cubic perovskite PbCsBr3 by WC → volume 41.1 Å³/atom [measured: volume = 40.45 Å³/atom (diffraction)]
CaFe2Sb3O8 (space group Ama2) by PBE+U → largest spin moment on one atom 4.290 μB
HfReS2Se2 (space group P3m1) by PBE+D3(BJ) → formation energy -0.76 eV/atom
tetragonal Fe-Ga compound FeGa3 (space group No. 136), +1% biaxial strain in the (001) plane by PBE → volume 16.4 Å³/atom [measured: unstrained FeGa3 (P42/mnm): volume = 16.12 Å³/atom (diffraction)]
rhombohedral ZnCd3SeTe3 (space group No. 160), at 0.5 GPa by LDA → hole mass (harmonic mean over directions) 0.152 m_e
La2RuAlO6 (space group P4/mmm) by PBEsol (remark: doubtful) → magnetic moment 0.05 μB/atom
trigonal yttrium scandium vanadium oxide (YScV2O6) (space group No. 164) by PBE → density 4.591 g/cm³, mean distance to the nearest neighbour 2.023 Å, lattice constant a 3.363 Å, lattice constant c 12.25 Å, mean distance from the V site to its 5 nearest neighbours 1.970 Å
Ga6Te3Se2S, free-standing 2D crystal, +6% uniaxial strain along a shortest lattice vector by PBE0 (remark: doubtful) → electron affinity 4.23 eV
trigonal Au-Ga-Bi compound AuGaBi2 (space group No. 156) by PBE → density 8.579 g/cm³, mean distance to the nearest neighbour 2.788 Å, lattice constant a 4.377 Å, lattice constant c 7.989 Å, mean distance from the Au site to its 4 nearest neighbours 2.813 Å
cubic Al4AsP3 (space group No. 215), -0.75% biaxial strain in the (111) plane by GFN1-xTB (tight binding) → lowest optical phonon at the zone centre (negative if imaginary) 95.21 cm⁻¹
Ag2TaNbO6 (space group R3), +1% biaxial strain in the (0001) plane by PET-OMat-S+D3(BJ) (machine-learned potential) → volume 12.4 Å³/atom
tetragonal scandium gallium nitride (ScGaN2) (space group No. 123), +1.5% biaxial strain in the (001) plane by PET-OMat-S (machine-learned potential) → energy relative to the unstrained cell 5.081 meV/atom, mean in-plane stress, positive in tension 4.818 GPa
rhombohedral TaHfCSi (space group No. 160) by r2SCAN → lattice constant a 3.206 Å, lattice constant c 19.81 Å, density 11.29 g/cm³, mean distance to the nearest neighbour 2.342 Å
cubic PbSiO3 (space group No. 221), +1.6% biaxial strain in the (111) plane by PET-OMat-S (machine-learned potential) → volume 10.8 Å³/atom [measured: unstrained PbSiO3 (P2/c): volume = 14.93 Å³/atom (diffraction)]
Ta2Nb3As5 (space group C2/m) by optB86b-vdW → density of states within about 0.2 eV of the Fermi level 0.608 states/eV per atom
monoclinic gold manganese vanadium oxide (AuMnV2O7) (space group No. 5) by optB88-vdW → magnetic moment 0.36 μB/atom
TiSiC2 (space group P3m1), -1% biaxial strain in the (11-20) plane by MACE-MPA-0+D3(BJ) (machine-learned potential) → energy relative to the unstrained cell 2.257 meV/atom, mean in-plane stress, positive in tension -3.166 GPa
rhombohedral cadmium mercury sulfide (CdHgS2) (space group No. 160) by HSE06@PBE → calculated band gap 0.97 eV
monoclinic zirconium niobium oxide (ZrNbO4) (space group No. 11), at 6 GPa by PBEsol → volume 10.4 Å³/atom
niobium telluride (NbTe2), free-standing 2D crystal, on the lattice of VTe2 by PBE → work function 4.61 eV
KSrVO3 (space group Cmce) by r2SCAN → magnetic moment 0.00 μB/atom
tetragonal indium gallium phosphide (In2GaP3) (space group No. 119), on the lattice of In2GaAs3 by HSE06+D3(BJ) → calculated band gap 0.69 eV
cubic Ni-V compound NiV2 (space group No. 225) by PBE → density of states within about 0.2 eV of the Fermi level 1.928 states/eV per atom, mean Fermi velocity 2.307 10⁵ m/s, elastic constant C11 186.5 GPa, elastic constant C12 147.9 GPa, elastic constant C44 -5.87 GPa
Heusler Co2NiGe (space group No. 225) by WC → calculated band gap 0.00 eV